ScInO3 (space group P3m1), superlattice with a 3 + 3 repeat / PBEsol / density ρ 5.926 g cm⁻³ / average nearest-neighbor distance 2.123 Å / length of lattice vector a 3.386 Å / length of lattice vector c 17.59 Å / mean interatomic distance between scandium and its 7 nearest neighbouring atoms 2.217 Å / mean interatomic distance between indium and its 7 nearest neighbouring atoms 2.301 Å
orthorhombic silicon diselenide (space group Ibam) / r2SCAN+D3(BJ) / density ρ 3.682 g cm⁻³ / average nearest-neighbor distance 2.281 Å / length of lattice vector a 5.944 Å / unit-cell edge length b 9.669 Å / length of lattice vector c 5.839 Å / mean interatomic distance between selenium and its 2 nearest neighbouring atoms 2.281 Å [measured: density = 3.65 g/cm³, a = 6.003 Å (quoted from Pearson's Handbook, on the paper's own axes)]
CdHgSe2 (space group P3m1), superlattice with a 1 + 1 repeat / PBEsol / density ρ 6.847 g cm⁻³ / average nearest-neighbor distance 2.642 Å / length of lattice vector a 4.324 Å / length of lattice vector c 7.055 Å / mean interatomic distance between cadmium and its 4 nearest neighbouring atoms 2.637 Å / mean interatomic distance between mercury and its 4 nearest neighbouring atoms 2.658 Å
Au2AlPbO4 (space group P-6m2), 2 + 2 superlattice / PBE / density ρ 10.15 g cm⁻³ / average nearest-neighbor distance 2.077 Å / length of lattice vector a 3.180 Å / length of lattice vector c 25.85 Å / mean interatomic distance between lead and its 6 nearest neighbouring atoms 2.337 Å / mean interatomic distance between aluminum and its 6 nearest neighbouring atoms 2.036 Å
V3Mn3SnPb (space group P3m1), superlattice with a 2 + 2 repeat / PBEsol / density ρ 9.247 g cm⁻³ / average nearest-neighbor distance 2.523 Å / length of lattice vector a 5.591 Å / length of lattice vector c 8.538 Å / mean interatomic distance between tin and its 12 nearest neighbouring atoms 2.797 Å / mean interatomic distance between lead and its 12 nearest neighbouring atoms 2.814 Å
Co2Zn2O2TeSe (space group P3m1), superlattice with a 1 + 1 repeat / PBEsol / density ρ 6.131 g cm⁻³ / average nearest-neighbor distance 2.083 Å / length of lattice vector a 3.513 Å / length of lattice vector c 12.35 Å / mean interatomic distance between tellurium and its 4 nearest neighbouring atoms 2.584 Å / mean interatomic distance between selenium and its 4 nearest neighbouring atoms 2.367 Å
HfZrGeSiO8 (space group I-4), 1 + 1 superlattice / r2SCAN / density ρ 6.853 g cm⁻³ / average nearest-neighbor distance 1.783 Å / length of lattice vector a 4.796 Å / length of lattice vector c 10.50 Å / mean interatomic distance between hafnium and its 8 nearest neighbouring atoms 2.185 Å / mean interatomic distance between zirconium and its 8 nearest neighbouring atoms 2.212 Å
Al2InGaP2As2 (space group R3m), superlattice with a 1 + 1 repeat / PBE / density ρ 3.966 g cm⁻³ / average nearest-neighbor distance 2.431 Å / length of lattice vector a 4.059 Å / length of lattice vector c 39.65 Å / mean interatomic distance between gallium and its 4 nearest neighbouring atoms 2.465 Å / mean interatomic distance between indium and its 4 nearest neighbouring atoms 2.562 Å
CdHgS2 (space group P3m1), superlattice with a 3 + 3 repeat / PBE / density ρ 5.916 g cm⁻³ / average nearest-neighbor distance 2.578 Å / length of lattice vector a 4.218 Å / length of lattice vector c 20.61 Å / mean interatomic distance between cadmium and its 4 nearest neighbouring atoms 2.572 Å / mean interatomic distance between mercury and its 4 nearest neighbouring atoms 2.590 Å
HfTiNb2C2N2 (space group P3m1), 2 + 2 superlattice / r2SCAN / density ρ 8.812 g cm⁻³ / average nearest-neighbor distance 2.203 Å / length of lattice vector a 3.073 Å / length of lattice vector c 21.39 Å / mean interatomic distance between titanium and its 6 nearest neighbouring atoms 2.192 Å / mean interatomic distance between hafnium and its 6 nearest neighbouring atoms 2.255 Å
In2AlGaSb4 (space group R3m), 1 + 1 superlattice / PBE / density ρ 5.075 g cm⁻³ / average nearest-neighbor distance 2.741 Å / length of lattice vector a 4.549 Å / length of lattice vector c 44.55 Å / mean interatomic distance between gallium and its 4 nearest neighbouring atoms 2.739 Å / mean interatomic distance between aluminum and its 4 nearest neighbouring atoms 2.738 Å
Rb2Au6P2IBr (space group P3m1), superlattice with a 1 + 1 repeat / PBEsol / density ρ 7.565 g cm⁻³ / average nearest-neighbor distance 2.582 Å / length of lattice vector a 5.869 Å / length of lattice vector c 11.93 Å / mean interatomic distance between bromine and its 3 nearest neighbouring atoms 2.687 Å